Computed values

MgHg2ZnSe4 (No. 115) / PBEsol / mean atomic volume: 26.5 Å^3/atom
zinc manganese oxide (No. 70) / PBE+U / mean atomic volume: 11.3 Å^3/atom [experimental value: ZnMn2O4 (I41/amd): volume = 10.80 Å³/atom (diffraction)]
titanium(IV) selenide (No. 137), under 4 GPa / GFN1-xTB (tight binding) (remark: doubtful) / mean atomic volume: 18.7 Å^3/atom [experimental value: TiSe2 (P-3m1) at ambient pressure: volume = 21.60 Å³/atom (diffraction)]
rock-salt tantalum(IV) carbide / PBEsol / mean atomic volume: 10.9 Å^3/atom [experimental value: volume = 11.04 Å³/atom (diffraction)]
CaTiO3 (P4mm) / PBEsol / mean atomic volume: 11.7 Å^3/atom [experimental value: CaTiO3 (Pnma): volume = 11.17 Å³/atom (diffraction)]
ordered In0.8Al0.2P (No. 160) / GFN1-xTB (tight binding) / mean atomic volume: 25.4 Å^3/atom
Al2Ge2O5 (No. 164) / rev-vdW-DF2 / mean atomic volume: 11.2 Å^3/atom
HfZrNi6 (P-6m2), -1.5% biaxial strain in the (10-10) plane / PET-OMat-S (machine-learned potential) / mean atomic volume: 12.7 Å^3/atom
C (Fd-3m) / r²SCAN+D3(BJ)-ATM / mean atomic volume: 5.6 Å^3/atom [experimental value: volume = 5.67 Å³/atom (323 K, diffraction)]
Sn3Bi2 (No. 224), +3% strain applied along the [111] axis / PBE / mean atomic volume: 39.2 Å^3/atom
Cu2InGaO4 (C2/m) / LDA / mean atomic volume: 12.1 Å^3/atom
TaN (P63/mmc) / optB88-vdW / mean atomic volume: 10.8 Å^3/atom [experimental value: volume = 9.89 Å³/atom (diffraction)]
Cu5MnO4 (No. 41) / PBE+U / mean atomic volume: 12.9 Å^3/atom
Cd3Hg2S2Te3 (No. 8) / PET-OMat-S (machine-learned potential) / mean atomic volume: 32.2 Å^3/atom
L21 Ni2MnGa / PBEsol / mean atomic volume: 11.7 Å^3/atom
Sc2HfO5 (Cmc21) / WC / mean atomic volume: 13.3 Å^3/atom
ordered InTe0.5S0.5 (No. 40), under 2 GPa / LDA / mean atomic volume: 25.1 Å^3/atom
tin dibromide (No. 62), biaxially strained by -2.4% in the (001) plane / rev-vdW-DF2 / mean atomic volume: 30.4 Å^3/atom
Al3SbAs2 (No. 156) / PBEsol (remark: doubtful) / mean atomic volume: 25.0 Å^3/atom
MoW3S6Se2 (No. 8), +1.6% strain applied along the [001] axis / PET-OMAD-S+D3(BJ) (machine-learned potential) / mean atomic volume: 17.2 Å^3/atom
Mn6TeSe5 (No. 155) / MACE-MPA-0 (machine-learned potential) / mean atomic volume: 20.7 Å^3/atom
ordered Si0.5Ge0.5 (No. 194) / GFN1-xTB (tight binding) / mean atomic volume: 18.6 Å^3/atom
hexagonal barium cobaltate, biaxially strained by -1% in the (0001) plane / PET-OMat-S (machine-learned potential) / mean atomic volume: 13.4 Å^3/atom [experimental value: unstrained BaCoO3 (P-6m2): volume = 13.11 Å³/atom (diffraction)]
PtSTe (No. 8), +1.5% strain applied along the [010] axis / PBEsol / mean atomic volume: 21.6 Å^3/atom